DFT results

| Compound | Symmetry | System | Functional | Remark | Result | expt. |
|---|---|---|---|---|---|---|
| indium monotelluride | - | isolated sheet | GLLB-SC | - | calculated energy gap 2.65 eV | - |
| Zn5MgO6 | #164 | -1% uniaxial strain along [11-20] | WC | - | electron effective mass m* 0.22 m0 | - |
| Ga3PO7 | R3m | +3% biaxial strain in the (0001) plane | PET-OMAD-S (machine-learned potential) | - | energy relative to the unstrained structure 14.00 meV atom⁻¹; ⟨σ_∥⟩ (tension positive) 6.630 GPa | - |
| NbS2Cl2 | #12 | - | DFT (LDA) | - | cell volume per atom 20.0 Å3/atom | volume 21.75 Å³/atom (diffraction) |
| In3P2As | #156 | - | DFT-r2SCAN | - | density ρ 5.000 g cm⁻³; ⟨d_NN⟩ 2.571 angstrom; length of lattice vector a 4.223 angstrom; unit-cell edge length c 10.35 angstrom; ⟨d⟩ from the In site to its 4 NNs 2.587 angstrom | - |
| CdZn2Mg3S3Se3 | #157 | -2.4% uniaxial strain along [0001] | DFT-PBE | - | reciprocal of the direction-averaged inverse hole effective mass 0.351 m0 | - |
| ordered Hf0.5Zr0.5N | #187 | +1.6% biaxial strain in the (0001) plane | DFT-PBE | doubtful | average band velocity magnitude at E_F 4.559 10⁵ m/s | - |
| Nb2Ti3W3N8 | P3m1 | +2% biaxial strain in the (0001) plane | PET-OMAD-S (machine-learned potential) | - | cell volume per atom 10.3 Å3/atom | - |
| zinc-blende magnesium selenide | - | - | PET-OMat-S (machine-learned potential) | - | total-energy difference E − E_P63mc 0.53 meV atom⁻¹ | - |
| hexagonal sodium antimonide | #194 | at 2 GPa | HSE06@PBE | - | calculated minimum direct band gap 1.280 eV | Na3Sb (hexagonal, Na3As type, P63/mmc): band gap 1.1 eV (n-type) |
| Zn4Te2SSe | #38 | at 6 GPa | PBE+D4+SOC | - | calculated energy gap 0.85 eV | - |
| cubic perovskite strontium cobaltite | #221 | spins ferromagnetic | DFT-PBEsol | - | average DOS within approximately ±0.4 eV of the Fermi level 0.694 states/eV per atom; DOS spin polarization near E_F -71.47 %; largest local magnetic moment (spin contribution) 1.843 μB | SrCoO3 (cubic perovskite, Pm-3m): ordered moment 2.1 μB (polycrystal, for Co, electrochemical synthesis) |
| SnSi5Ge6 | #156 | +1.5% biaxial strain in the (0001) plane | DFT-PBEsol | - | cell volume per atom 22.9 Å3/atom | - |
| GeBi2Te4 | - | sheet, +2% uniaxial strain along a shortest lattice vector, other dimensions held | GLLB-SC | - | electron effective mass m* 0.13 m0 | - |
| cubic calcium hafnate | - | at 9 GPa | DFT-PBEsol | - | length of lattice vector a 4.001 angstrom; density ρ 6.912 g cm⁻³; ⟨d_NN⟩ 2.166 angstrom; minimum distance from O to its nearest neighbors 2.000 angstrom; distance from O to its farthest first-shell neighbor 2.000 angstrom; relative volume change -4.465 % | - |
| cubic sodium sulfide | - | - | DFT-PBE | - | calculated minimum direct band gap 2.470 eV | - |